With PBEsol, we obtain for Zn2STe (P3m1) (remark: doubtful: the gap is so narrow that the bands may be inverted) an electron band mass of 0.12 m₀.

Calculations on β-Li<sub>3</sub>Sb (ε<sub>biax</sub> = -0.8% in the (001) plane) with r2SCAN yield an electron band mass of 0.36 m₀.

With optB88-vdW, we obtain for rocksalt CaSe (uniaxial strain ε = +2.25% along [001]) (remark: doubtful) an electron band mass of 0.40 m₀.

With PBE, we obtain for rutile SnO2 (P42/mnm) (at 3 GPa) an electron band mass of 0.19 m₀. Experimentally, SnO2 (P42/mnm) at ambient pressure has an electron mass of 0.3 m_e (density-of-states).

With PBE+D3, we obtain for B1 NaF an electron band mass of 0.56 m₀.

Calculations on zincblende BP (No. 216) (ε<sub>biax</sub> = -4.5% in the (111) plane) with r2SCAN yield an electron band mass of 0.34 m₀. As measured, unstrained BP (zincblende, F-43m) has an electron mass of 0.67 m_e (300 K).

Calculations on antifluorite Li2Se (Fm-3m) (at 6 GPa) with vdW-DF-cx yield an electron band mass of 0.35 m₀.

With r2SCAN, we obtain for MgCN<sub>2</sub> (No. 166) (ε<sub>biax</sub> = +1.2% in the (0001) plane) an electron band mass of 0.94 m₀.

Calculations on ScInN<sub>2</sub> (No. 156) with PBEsol yield an electron band mass of 0.20 m₀.

Calculations on ScGaN2 (R-3m) with PBEsol yield an electron band mass of 0.49 m₀.

Calculations on ScAgO<sub>2</sub> (No. 194) with AM05 yield an electron band mass of 0.57 m₀.

Calculations on KYSe2 (R-3m) with LDA yield an electron band mass of 0.47 m₀.

With WC, we obtain for Na3As-type Li<sub>3</sub>P an electron band mass of 0.29 m₀.

With PBEsol, we obtain for NaNCO (No. 160) (ε<sub>biax</sub> = -0.75% in the (0001) plane) an electron band mass of 0.64 m₀.

With PBEsol+D3(BJ), we obtain for CaCd<sub>2</sub>P<sub>2</sub> (No. 164) an electron band mass of 0.11 m₀.

Calculations on Al<sub>2</sub>PSb (No. 115) (uniaxial strain ε = +0.75% along [001]) with LAK (remark: doubtful) yield an electron band mass of 0.29 m₀.

With WC, we obtain for B<sub>6</sub>P (No. 166) (ε<sub>biax</sub> = +1.2% in the (0001) plane) an electron band mass of 0.37 m₀.

Calculations on TiSiC<sub>2</sub> (No. 160) with r2SCAN yield an electron band mass of 0.74 m₀.

Calculations on ZnO (at a pressure of 7.5 GPa) with r2SCAN yield an electron band mass of 0.20 m₀. Experimentally, ZnO (wurtzite, P63mc) at ambient pressure has an electron mass of 0.28 m_e (isotropic).

Calculations on GaBAsSb (No. 160) with SCAN yield an electron band mass of 0.30 m₀.

Calculations on CdTe (ε<sub>biax</sub> = +3.6% in the (001) plane) with r2SCAN yield an electron band mass of 0.08 m₀. Experimentally, unstrained CdTe (F-43m) has an electron mass of 0.1 m_e (298 K).

Calculations on GeSi<sub>3</sub> (No. 156) (uniaxial strain ε = -1.5% along [0001]) with PBEsol (remark: doubtful: the gap is so narrow that the bands may be inverted) yield an electron band mass of 0.27 m₀.

Calculations on NaI (Fm-3m) with revTPSS yield an electron band mass of 0.28 m₀.

With r2SCAN, we obtain for CuPt-ordered GaAlAs<sub>2</sub> (No. 160) an electron band mass of 0.09 m₀.

Calculations on MgO (ε<sub>biax</sub> = -1.2% in the (111) plane) with WC yield an electron band mass of 0.35 m₀.

With PW91, we obtain for NaYSe2 (R-3m) an electron band mass of 0.50 m₀.

Calculations on cubic CaF<sub>2</sub> with PBEsol yield an electron band mass of 0.55 m₀.

Calculations on cubic perovskite KTaO<sub>3</sub> with LAK yield an electron band mass of 0.44 m₀. In the lab, it shows an electron mass of 0.69 m_e (perovskite).

Calculations on wurtzite GaP (P63mc) with GLLB-SC (remark: doubtful) yield an electron band mass of 0.19 m₀. Experimentally, GaP (F-43m) has an electron mass of 0.35 m_e (298 K).

With GFN1-xTB (tight binding), we obtain for cubic diamond (C) (ε<sub>biax</sub> = +2% in the (001) plane) an electron band mass of 0.39 m₀. As measured, unstrained C (diamond, Fd-3m) has an electron mass of 0.386 m_e (single crystal, conductivity, time-resolved cyclotron resonance).

Calculations on ferroelectric LiNbO3 (R3c) with PBE (remark: doubtful) yield an electron band mass of 1.24 m₀.

Calculations on InGaP<sub>2</sub> (No. 156) (keeping the InAlP<sub>2</sub> lattice) with PBEsol yield an electron band mass of 0.09 m₀. When InGaP2 (alloy, F-43m) is measured, the electron mass is 0.092 m_e (film, optically detected cyclotron resonance).